Computed values

delta-gallium selenide by r²SCAN+rVV10 -> V/N 25 A^3/atom [observed: volume = 24.41 Å³/atom (diffraction)]
TlBSe3 [Cc, no. 9] by HSE06, on the structure from r²SCAN+rVV10, of the electrons alone, at long wavelengths -> HSE06 birefringence 0.315, refractive index n (HSE06) 2.694
Ba2InTaO6 [Fm-3m] by HSE -> κ_lat (a axis, 300 K, HSE06 BTE) 5.56 W m-1 K-1, HSE06-BTE κl ∥ b at 300 K 5.56 W m-1 K-1, c-axis lattice thermal conductivity at 300 K from the Boltzmann transport equation with HSE06 5.56 W m-1 K-1, phonon mean free path at which the normalized cumulative κL reaches 0.5 (BTE with HSE06, T = 300 K) 8.3 nm, directionally averaged lattice thermal conductivity κL of the isotopically pure crystal at 300 K from the HSE06 phonon BTE 5.57 W m-1 K-1, 4-phonon scattering normalised by total scattering for heat-transporting modes at 300 K (phonon Boltzmann equation, HSE06 hybrid DFT) 18.4 %
Sr4Mo3O10 [I4/mmm, no. 139] by r²SCAN+rVV10 -> modulus of elasticity in shear 81 GPa, Young's modulus 210 GPa
Ag2CdO4 [I41/amd, no. 141], (001)-oriented surface by r²SCAN+U -> surface energy 0.5 J/m^2
MnRhSi [Pnma, no. 62] by r²SCAN (remark: the magnetic order is undecided) -> net spin moment 1.3 Bohr magnetons per atom
CoPdAs4 [P21/c, no. 14] by r²SCAN -> electrical resistivity at 300 K 74 μΩ cm
YScSe3 [Cmcm] by r²SCAN+rVV10 -> aa component of the lattice thermal conductivity tensor at 300 K (BTE with r2SCAN force constants) 3.54 W m-1 K-1, κ_lat,b (300 K, BTE, r2SCAN) 1.85 W m-1 K-1, lattice contribution to the c-axis thermal conductivity at 300 K from Boltzmann transport theory at the r2SCAN level 1.90 W m-1 K-1, cutoff MFP giving half of the total lattice thermal conductivity at 300 K by the BTE with the r2SCAN meta-GGA 6.5 nm, isotopically pure average lattice thermal conductivity at 300 K (r2SCAN, BTE) 2.47 W m-1 K-1, 4-phonon to total scattering rate ratio for heat-carrying modes (phonon BTE, r2SCAN, 300 K) 13.5 %